Cs₄BeGa₃Ti₃O₁₂(AsO₄) (space group P1, #1) by HSE06 => volume 18.3 Å³ per atom
Sr2Si3O8 (space group P21) by r²SCAN => volume 14.2 Å³ per atom
Y3NiSb3 (space group P4/nmm) by GGA-PBEsol => volume 25.1 Å³ per atom
KCuZrS3 (space group P21/m) by HSE06 => volume 22.7 Å³ per atom
Ta2O5 (space group C2/c) by r²SCAN => volume 15.3 Å³ per atom [experiment: Ta2O5 (Pmmm): volume 12.73 Å³/atom (diffraction)]
Ta₃₆InSi₁₇C₁₈ (space group P6̄m2, #187) by r²SCAN => volume 13.8 Å³ per atom
BiSb(PO4)2 (space group Pm) by r2SCAN+rVV10 => volume 13.3 Å³ per atom
Cs₂HgSnS₄ (space group C2/m, #12) by r2SCAN+rVV10 => volume 33.5 Å³ per atom
CdSiTe3 (space group C2/m) by r2SCAN+rVV10 => volume 34.6 Å³ per atom
Zn₁₆GaGe₁₅N₃₂ (space group P1, #1) by r²SCAN => volume 11.4 Å³ per atom
Ni₃Pt₇B (space group P3m1, #156) by r²SCAN => volume 13.6 Å³ per atom
NiTeO₃ (space group Pnma, #62) by HSE06 => volume 11.7 Å³ per atom
Hf₃TaFe₈ (space group P3m1, #156) by r²SCAN => volume 14.2 Å³ per atom
BiInTeO₆ (space group P3̄1c, #163) by r²SCAN => volume 13.8 Å³ per atom
RbV₃W₆Si₁₈N₃₆ (space group P6̄m2, #187) by r²SCAN => volume 12.7 Å³ per atom
Ti₄Co₂Ge₃ (space group Amm2, #38) by r²SCAN => volume 14.6 Å³ per atom